Na4NpO4(OH)3·2H2O (P-1): calculated and measured properties

Volume. Calculations give 10.96 Å³/atom with r²SCAN. Measurements give 11.22 Å³/atom (293 K, diffraction).